Calculations on FeNiF₆ (No. 148) with r²SCAN (remark: doubtful: the cells may be in different spin or electronic states, so their differences needn't come from the stated change) yield a density of states N(E) averaged over approximately E_F ± 0.2 eV of 0.200 states/eV per atom and a spin polarization near the Fermi level of 100 %.

With PBEsol, we obtain for Ir₃Co₄ (No. 160) an elastic modulus C13 of 138.6 GPa, an elastic modulus C33 of 514.3 GPa, an elastic modulus C44 of 133.4 GPa, a highest spin moment of any atom of 1.774 μB, a Voigt-Reuss-Hill Poisson ratio ν_VRH of 0.260 and a polycrystalline longitudinal sound velocity of 5.663 km s⁻¹.

With GW (G₀W₀@r²SCAN), we obtain for SiF4 (C2/c) a calculated electronic band gap of 13.15 eV.

With PBEsol, we obtain for Ba₃Sc₂Cr₂As₂O₅ (No. 139) a formation energy of -2.30 eV per atom.

With r²SCAN+SOC, we obtain for Ta₄SnC₂As (No. 187) (+0.8% (0001) biaxial strain) a calculated electronic band gap of 0.00 eV.

Calculations on MgSc₂ZrO₆ (No. 146) with r²SCAN (remark: doubtful: two programs disagree under PBEsol) yield an average electron effective mass of 2.11 m_e.

With r²SCAN, we obtain for Hf₃NbN (No. 221) a cell volume per atom of 17.5 Å³ per atom.

With PBEsol, we obtain for ScTaCoSi2 (C2/m) a cell volume per atom of 14.5 Å³ per atom.

With LDA, we obtain for iridium triiodide (No. 162) a calculated E_g (direct) of 1.175 eV.

With PBE+U, we obtain for EuTcGe (No. 62) a calculated lowest unoccupied minus highest occupied band energy on the Brillouin-zone sampling grid (can exceed the band gap, 0 if smaller than 0.1 eV) of 0.00 eV.

With LDA, we obtain for magnesium thioindate (No. 97) (under 4 GPa pressure) a cell volume per atom of 20.2 Å³ per atom. In the lab, MgIn2S4 (Fd-3m) at ambient pressure shows a volume of 21.80 Å³/atom (diffraction).

Calculations on L10 PtCo (P4/mmm) with SCAN (remark: not the ground state) yield a cell volume per atom of 13.4 Å³ per atom. Experiment gives PtCo (P4/mmm) a volume of 13.34 Å³/atom (diffraction).

With PET-MAD-S 1.6 (machine-learned potential), we obtain for NbV2Si (Ama2) a cell volume per atom of 14.0 Å³ per atom.

With MACE-MPA-0 (machine-learned potential), we obtain for Na₃Mn₂BiO₆ (No. 5) (+2.25% (001) biaxial strain) a cell volume per atom of 13.4 Å³ per atom.

Calculations on InTe (Pm-3m) (at 3 GPa) with PET-OMAD-S (machine-learned potential) yield a cell volume per atom of 25.6 Å³ per atom. When InTe (Fm-3m) at ambient pressure is measured, the volume is 29.22 Å³/atom (diffraction).

With optB88-vdW, we obtain for InGaS₃ (No. 160) (remark: doubtful: the gap is so narrow that the bands may be inverted) a hole effective mass m_h* harmonically averaged over directions of 0.778 m_e.